{"formula": "Mg2V2O7", "sg": "P-1", "xc": "r2SCAN", "computed band-gap energy [eV]": 3.12}
{"formula": "Be2 O7 Si1 Y2", "sg": "P2_1, monoclinic", "xc": "r2SCAN", "atomic volume [Å³ per atom]": 10.6, "measured": "Be2 O7 Si1 Y2 (P-421m): volume = 10.50 Å³/atom (diffraction)"}
{"formula": "CrVO4", "sg": "Cmmm", "xc": "r2SCAN", "B0 [GPa]": 250, "measured": "CrVO4 (orthorhombic CrVO4-type (phase III), Cmcm): bulk modulus = 63 GPa (300 K, high-pressure powder XRD)"}
{"formula": "Ge1 O12 Sr4 Ti3(110) surface", "sg": "P4/mmm, tetragonal", "xc": "r2SCAN", "surface energy [J m⁻²]": 1.61}
{"formula": "orthorhombic perovskite ScVO3", "xc": "r2SCAN+U", "surface oxygen vacancy formation energy [eV]": 4.72}
{"formula": "As7 Bi23 Mo1 Sb1 Se24", "sg": "Cm, monoclinic", "xc": "r2SCAN+rVV10", "mass per unit volume [g/cc]": 7.43, "formation energy with respect to competing phases [meV/atom]": 88, "cohesive energy per atom [eV atom⁻¹]": 2.99}
{"formula": "O12 Sc5 Tl3(121) surface", "sg": "Pm, monoclinic", "xc": "r2SCAN", "surface energy [J m⁻²]": 1.19}
{"formula": "Co1 Sb2 Sr2", "sg": "I-42d, tetragonal", "xc": "HSE06", "computed band-gap energy [eV]": 1.28}
{"formula": "CdI2-type PtO2(0001) surface", "xc": "r2SCAN+rVV10", "surface energy [J m⁻²]": 0.27}
{"formula": "Hf1 N2 Sr1", "sg": "P4/nmm, tetragonal", "case": "neutral missing nitrogen atom", "xc": "r2SCAN with the RPA's correction", "V_N formation energy (RPA-corrected) [eV]": 3.80}
{"formula": "Ti2TaAu3C2", "sg": "R-3m", "xc": "r2SCAN", "atomic volume [Å³ per atom]": 14.3}
{"formula": "Li17Zr9N17", "sg": "P3m1", "xc": "r2SCAN", "mass per unit volume [g/cc]": 4.30, "formation energy with respect to competing phases [meV/atom]": 42, "cohesive energy per atom [eV atom⁻¹]": 4.98}